Calculated properties

formula & symmetry & expt. & functional & remark & result \\
\hline
orthorhombic CaSnO3 & - & shear modulus 88 GPa (powder, ultrasonic interferometry) & r2SCAN & - & orientation-averaged shear modulus G 89.0 GPa; Young's modulus (isotropic average) 227 GPa; ν_iso 0.273; C11 303 GPa; C12 102 GPa; C13 121 GPa \\
cubic BAs & F-43m & bulk modulus 148 GPa (cubic) & PBEsol, Reuss's bound at 300 K, on the crystal relaxed again in that & - & incompressibility 136 GPa \\
delafossite CoPdO2 & R-3m & bulk modulus 224 GPa (delafossite, 3rd-order Birch-Murnaghan fit, high-pressure XRD) & HSE06+D3, Reuss's bound, as under hydrostatic pressure & - & incompressibility 239 GPa \\
pyrophanite (MnTiO3) & R-3 & highest zone-centre phonon 684 cm⁻¹ (ilmenite, ceramic, 300 K, Raman spectroscopy) & PET-OMat, harmonic, on a structure that the potential relaxed and DFT didn't & without LO-TO splitting & highest phonon wavenumber at q = 0 (without LO–TO splitting) 652 cm^-1 \\
orthorhombic SiP & Cmc21 & band gap 1.71 eV & HSEsol & - & computed minimum vertical gap between the valence and conduction bands 2.06 eV \\
LuNi2B2C & I4/mmm & Debye temperature 360 K (calorimetric, specific heat) & PBE0 & - & θD 450 K \\
RhGe & Pnma & volume 15.01 Å³/atom (diffraction) & vdW-DF3-opt2 & - & cell volume per atom 15 Å³ per atom \\
cotunnite-type CaH2 & - & - & r2SCAN0 & - & computed bandgap 5.1 eV \\